At the r2SCAN+rVV10 level, Pd2Au2MoTe5 (C2/m) shows a mean atomic volume of 22.9 Å^3/atom.
At the DFT-r2SCAN level, Ga2Ge3N4 (P1, no. 1) shows a mean atomic volume of 13.8 Å^3/atom.
According to DFT-HSE06, ilmenite-type MgSnO3 (R-3) has a mean atomic volume of 11.2 Å^3/atom.
According to DFT-r2SCAN, GaScO (P-3, no. 147) has a mean atomic volume of 14.4 Å^3/atom.
At the DFT-PBEsol level, ZrCo5 (F-43m) shows a mean atomic volume of 12.1 Å^3/atom.
At the DFT-r2SCAN level, Ga2NbO5 (P21/m) shows a mean atomic volume of 11.7 Å^3/atom.
According to r2SCAN+rVV10, GeNb2O7 (P2_1/c, no. 14) has a mean atomic volume of 10.8 Å^3/atom.
According to r2SCAN+rVV10, HfY2S5 (Pnma, no. 62) has a mean atomic volume of 20.0 Å^3/atom. Experiment gives HfY2S5 (Pnma) a volume of 19.96 Å³/atom (diffraction).
At the DFT-r2SCAN level, Nb2La3Ge2 (Cmmm, no. 65) shows a mean atomic volume of 26.2 Å^3/atom.
According to DFT-r2SCAN, Zn3(PO4)2 (zinc phosphate) (P-1, no. 2) has a mean atomic volume of 11.1 Å^3/atom. Experiment gives Zn3(PO4)2 (C2/c) a volume of 12.80 Å³/atom (diffraction).
According to r2SCANh, YMn2CmO3Te2 (C222, no. 21) has a mean atomic volume of 18.9 Å^3/atom.
According to r2SCAN+U, Nb2TiO5 (Cc, no. 9) has a mean atomic volume of 11.4 Å^3/atom.